formula  symmetry  case  observed  functional  remark  average volume per atom [A^3/atom]
SnHgAg2STe3  Cc  -  -  N12  -  31
CaMg  Pm-3m  -  -  LDA  -  29
antifluorite rubidium oxide  -  -  volume 25.52 Å³/atom (diffraction)  PBEsol  -  25
Al4RhRu2  R-3m  -  -  optB86b-vdW  -  15
SnC (tin carbide)  P3m1  -  -  PBEsol  -  16
Rb3CrH6  Fm-3m  -  -  N12  -  17
Nb7Ge  I4/mmm  -  -  PBEsol  -  17
PbPt7  Fm-3m  +2% biaxial strain in the (110) plane  -  PBEsol  -  16
Tl2ZnF4  I4/mmm  -2% biaxial strain in the (001) plane  -  PET-MAD-S 1.6 (machine-learned potential)  -  16
TiBa6O8  Fm-3m  -  -  r²SCAN  -  20
C2H4N2Se2  P2_1/c  at 1 GPa  -  PET-OMAD-S+D3(BJ) (machine-learned potential)  -  11
Co2FeSi  Fm-3m  -1.5% uniaxial strain along [111]  -  PET-OMat-S (machine-learned potential)  -  11
Au3Co3Mn2  Pmmm  -  -  r²SCAN  -  14
In3Al3S2Te4  Cm  -  -  MACE-MPA-0+D3(BJ) (machine-learned potential)  -  31
Zr2LaAg3  P4/mmm  -  -  SevenNet-l3i5 (machine-learned potential)  -  23
GaInSeTe  R3m  -  -  r2SCAN+D3(BJ)  -  30
Al4GaBP6  Cm  +2% uniaxial strain along [010]  -  GFN1-xTB (tight binding)  -  20
Cu2HgTiS4  I-42m  +1.5% uniaxial strain along [100]  -  WC  -  20
CrMn2Co  Fm-3m  +2.4% biaxial strain in the (110) plane  -  LDA  doubtful  11
CoCr4Zr  P4/mmm  -  -  r²SCAN  doubtful  14
Al6CuAgPt2  P3m1  -  -  MACE-MPA-0 (machine-learned potential)  -  16
zinc-blende BeS  F-43m  -2% biaxial strain in the (001) plane  -  SevenNet-l3i5 (machine-learned potential)  -  14
Ru4Gd2Ge5  Cmcm  -  -  PBE+U  -  19
Ti6TeS  Pm  -  -  PBEsol  -  16
Ti3SrO7  P2_1/m  -1% uniaxial strain along [100]  -  MACE-MPA-0 (machine-learned potential)  -  13
Au5Ru  C2/m  -  -  N12  -  17
SnMg2SiN4  I-4  -  -  MACE-MPA-0+D3(BJ) (machine-learned potential)  -  12
SrTa2O6 (strontium metatantalate)  C2/m  +0.5% biaxial strain in the (100) plane  unstrained SrTa2O6 (Pnma): volume 13.12 Å³/atom (diffraction)  BEEF-vdW  -  15
Sn3Ag4Au2  P-1  -  -  PBEsol  -  20
SiO2 (silica)  P6_322  -2.4% uniaxial strain along [11-20]  unstrained SiO2 (P3221): volume 12.56 Å³/atom (298 K, diffraction)  PBEsol  -  16
CsBr3  R-3m  -  -  HSE06  -  60
BiScCa2O6  Fm-3m  -  -  MACE-MPA-0 (machine-learned potential)  -  14